DFT results

DFT (r2SCAN) predicts that Zr₂IrNi (No. 38) has a mean atomic volume of 17.6 Å³ per atom.

SevenNet-0 (machine-learned potential) gives TiMo₅Ge₂ (No. 115) (at 4 GPa) a mean atomic volume of 15.0 Å³ per atom.

hybrid DFT (HSE06) gives ordered ZnSe₀.₁₂₅Te₀.₈₇₅ (No. 25) (+3.6% shear strain between [100] and [001]) a calculated energy band gap of 1.88 eV.

hybrid DFT (HSE06) gives VNiAs (No. 62) (+2% uniaxial strain along [100]) a mean atomic volume of 12.8 Å³ per atom.

DFT-PBEsol predicts that Ag2ZnSiSSe3 (Cm) (+1.2% biaxial strain in the (001) plane) has a me* of 0.11 m0.

DFT-PBEsol gives PtSi₂ (No. 58) a near-Fermi-level density of states (DOS, window half-width ≈ 0.2 eV) of 0.328 states/eV per atom, a GH of 71.36 GPa, a Hill Young's modulus EH of 187.3 GPa, a Poisson's ratio (Hill) of 0.312, a longitudinal wave speed cL in a polycrystal of 5.441 km s⁻¹ and a shear sound speed (polycrystalline) of 2.843 km s⁻¹.

rVV10 predicts that C₄H₉NO₂Se (No. 2) has a ΔEf of -0.40 eV/atom.

Measurements on unstrained Ta2O5 (phase not stated) find a refractive index of 2.27 (at 488 nm). DFT (r2SCAN) predicts that Ta₂O₅ (tantalum pentoxide) (No. 12) (+4.5% shear strain between [001] and [010]) (remark: doubtful: it relaxed to a cell whose proportions differ from the given one's by over 8%) has an onset energy of strong light absorption (abs. coeff. 10/μm) of 4.239 eV, a reflectance at 589 nm of 11.30 %, a refractive index n (λ = 589 nm) of 2.013, an imaginary refractive index (589 nm) of 0.000, a refractive index n (λ = 193 nm) of 2.279 and an imaginary refractive index (193 nm) of 1.108.

When C14H20MnN2O10 (P-1) is measured, the volume is 9.37 Å³/atom (295 K, diffraction). r2SCAN+D3(BJ) predicts that C₁₄H₂₀MnN₂O₁₀ (No. 2) has a mean atomic volume of 8.8 Å³ per atom.

CHGNet 0.3.0 (machine-learned potential) gives LaN (Fm-3m) (on the lattice of ThN) a GH of 40.14 GPa, a Hill Young's modulus EH of 110.8 GPa, an elastic constant C11 of 205.7 GPa, an elastic constant C12 of 127.8 GPa, an elastic constant C44 of 40.96 GPa and a Poisson's ratio (Hill) of 0.380.

hybrid DFT (HSE06) gives TaCu₃ (No. 225) a ΔEf of 0.18 eV/atom.

DFT (r2SCAN) gives Pb2BO3Br (P321) a ΘD (elastic) of 187.7 K.

DFT (r2SCAN) predicts that Hg₄SeSTe₂ (No. 82) has a density of 7.699 g/cc, a mean nearest-neighbor separation of 2.667 Å, a lattice parameter a of 6.319 Å, a c-axis length of 12.62 Å and a mean distance d_avg of the 4 nearest atoms from the Hg site of 2.739 Å.

DFT (r2SCAN) predicts that In₅GaP₄Sb₂ (No. 8) has a lattice parameter a of 15.90 Å, a lattice parameter b of 4.255 Å, a c-axis length of 10.18 Å, a density of 5.069 g/cc, a mean nearest-neighbor separation of 2.546 Å and a conventional-cell β of 105.9 °.

DFT (r2SCAN) gives TaWCo₃Al₃ (No. 25) (remark: doubtful; without LO-TO splitting) an ω_max(Γ) of 404 cm^-1.

WC predicts that rock-salt lutetium bismuthide (No. 225) (-1.5% uniaxial strain along [001]) has a mean atomic volume of 28.6 Å³ per atom.